First-principles data

At the BEEF-vdW level, Zr3C2O [No. 12] (remark: doubtful: it includes the strain energy of another functional's geometry) shows a heat of formation of -1.57 eV per atom. When Ga2Se3 (cubic, F-43m) is measured, the formation enthalpy is -408.8 kJ/mol (298 K). According to hybrid DFT (HSE06), β-Ga2Se3 [Cc] has a heat of formation of -0.70 eV per atom. At the r2SCAN+D4 level, Cs2TeO2F4 [No. 12] (remark: doubtful: it includes the strain energy of another functional's geometry) shows a heat of formation of -2.28 eV per atom. According to DFT (r2SCAN), TaAgSeS2 [No. 63] has a heat of formation of -0.72 eV per atom. At the mBEEF level, Pd2AuBi4 [R-3m] (remark: doubtful: it includes the strain energy of another functional's geometry) shows a heat of formation of -0.28 eV per atom. At the PET-OMat-S (machine-learned potential) level, NiAgIn2 [Imm2] shows a heat of formation of -0.04 eV per atom. At the DFT (LDA) level, Ta3Hf2 [No. 12] (remark: doubtful: it includes the strain energy of another functional's geometry) shows a heat of formation of 0.13 eV per atom. At the DFT (r2SCAN) level, AlGa2Fe5 [No. 139] (remark: doubtful: it includes the strain energy of another functional's geometry) shows a heat of formation of -0.03 eV per atom. Measurements on Cu4Ti (Pnma) find a formation enthalpy of -27.65 kJ/mol (calorimetry). At the WC level, β′-Cu4Ti (remark: doubtful: it includes the strain energy of another functional's geometry) shows a heat of formation of -0.09 eV per atom. According to r2SCAN+rVV10, Sc2Ge3S3Te3 [R3m] has a heat of formation of -0.79 eV per atom. According to DFT (LDA), Sn3Ge5Te8 [No. 8] (remark: doubtful: it includes the strain energy of another functional's geometry) has a heat of formation of -0.12 eV per atom. According to PET-MAD-S 1.6 (machine-learned potential), RhNb2 [No. 140] has a heat of formation of -0.27 eV per atom. At the MS-PBEl level, Sn4Pt3 [No. 12] (remark: doubtful: it includes the strain energy of another functional's geometry) shows a heat of formation of -0.52 eV per atom. According to DFT (PBEsol), Zn2Rh3Zr [No. 164] has a heat of formation of -0.65 eV per atom. According to DFT (LDA), Mg2Sc2Ir4B [I4/mmm] (remark: doubtful: it includes the strain energy of another functional's geometry) has a heat of formation of -0.67 eV per atom. At the hybrid DFT (HSE06) level, Ni4La6N6Sb3P [No. 38] shows a heat of formation of -0.97 eV per atom. At the DFT (r2SCAN) level, Cu4CdCaO6 [No. 25] shows a heat of formation of -1.22 eV per atom. At the DFT (PBEsol) level, silver tetraiodomercurate [No. 121] shows a heat of formation of -0.42 eV per atom. According to PET-MAD-S 1.6 (machine-learned potential), Al8GaScN10 [No. 8] has a heat of formation of -1.53 eV per atom. According to DFT (PBEsol), Mg3ZnO4 [Cm] has a heat of formation of -2.36 eV per atom. According to MACE-MPA-0 (machine-learned potential), Ag2PdO2 [C2/m] has a heat of formation of -0.29 eV per atom. At the DFT (r2SCAN) level, Co5Te6 [No. 148] (remark: doubtful: a missing or small moment may come from starting with too little spin, or none) shows a heat of formation of -0.02 eV per atom. At the DFT (LDA) level, a 2D sheet of Nb3Se2 [No. 139] (1 layer) shows a heat of formation of -0.62 eV per atom. At the hybrid DFT (HSE06) level, Nb6CP2 [C2/m] (remark: doubtful: it includes the strain energy of another functional's geometry) shows a heat of formation of -0.89 eV per atom. According to PET-OMat-S (machine-learned potential), CoFe4Mn6Ge [No. 38] has a heat of formation of 0.00 eV per atom. According to rMS-RPBEl, scandium aluminate perovskite (remark: doubtful: it includes the strain energy of another functional's geometry) has a heat of formation of -3.13 eV per atom. According to DFT (PBEsol), InVTiC [No. 186] has a heat of formation of -0.60 eV per atom. At the PET-OMat-S (machine-learned potential) level, ZnPt5 [No. 123] shows a heat of formation of -0.20 eV per atom. At the r2SCAN+SOC level, BaSr8Ca4 [I4/m] (remark: doubtful: it includes the strain energy of another functional's geometry) shows a heat of formation of 0.02 eV per atom. According to r2SCAN+rVV10, Sn4NiPd [No. 14] (remark: doubtful: it includes the strain energy of another functional's geometry) has a heat of formation of -0.16 eV per atom. Experiment gives CrCl2I (phase not stated) a formation enthalpy of -100 kcal/mol (298 K). At the r2SCAN+rVV10 level, CrCl2I [No. 63] (remark: not the ground state) shows a heat of formation of -1.32 eV per atom. According to TM, AlGa3N3P [No. 160] has a heat of formation of -0.47 eV per atom.